Crystal & Symmetry & Case & expt. & Theory & Remark & Calculated lowest direct bandgap [eV] \\
\hline
rhombohedral yttrium(III) sulfide (Y$_2$S$_3$) & R$\bar{3}$ & on the lattice of Sc2S3 & unstrained Y2S3 (monoclinic, P21/m): band gap = 2.58 eV & r2SCAN+rVV10 & - & 2.571 \\
triclinic ordered In$_2$STe$_{1.5}$Se$_{0.5}$ & P1 & +2% biaxial strain in the (010) plane & - & vdW-DF-cx & - & 0.989 \\
tetragonal ordered MgS$_{0.2}$Se$_{0.8}$ & I4/mmm & +1.5% biaxial strain in the (001) plane, other dimensions held & - & CAM-B3LYP & doubtful: the k-mesh, or the interpolation on it, may be too coarse & 6.197 \\
2H delafossite cuprous aluminate & - & -2.4% biaxial strain in the (11-20) plane & - & r2SCAN+D3(BJ)-ATM & - & 2.749 \\
orthorhombic Sr$_2$SnTe$_3$Se & Ama2 & - & - & evGW0@r2SCAN & - & 2.628 \\
InAl2P2As & P3m1 & +4.5% biaxial strain in the (10-10) plane, other dimensions held & - & LDA & - & 0.232 \\
monoclinic InGa$_3$Al$_2$As$_6$ & Cm & - & - & HSE06 & - & 1.338 \\
rhombohedral GaAlO$_3$ & R3m & at 0.5 GPa & GaAlO3 (alloy, R-3c): band gap = 6.45 eV (film, XPS energy-loss onset) & MS-PBEl & - & 2.261 \\
rhombohedral ordered Sc$_{0.4}$In$_{0.2}$Al$_{0.4}$N & R$\bar{3}$m & at 4 GPa & - & TASK & - & 2.546 \\
zinc-blende BP & F-43m & +2% uniaxial strain along [110], other dimensions held & BP (F-43m): smallest direct gap = 4.25 eV (film, photo- and electroreflectance) & B1WC & - & 4.166 \\
trigonal LiInSb & P$\bar{3}$m1 & - & - & B1WC & - & 0.446 \\
tetragonal CaSrZnN$_2$ & I4mm & - & - & HSE06 & - & 1.729 \\
tetragonal LiMg$_2$GaS$_4$ & I$\bar{4}$2m & - & - & HSE06 & - & 4.369 \\
trigonal In$_2$GaN$_3$ & P$\bar{3}$m1 & at 10 GPa & - & PBEsol+D3(BJ) & - & 0.952 \\
rhombohedral ordered In$_{0.2}$Al$_{0.8}$P & R3m & at 4.5 GPa & - & HSE06 & - & 2.948 \\
NaCl-type cadmium sulphide & - & -1% biaxial strain in the (001) plane & unstrained CdS (P63mc): band gap = 2.45 eV (298 K) & mBJ & - & 3.105 \\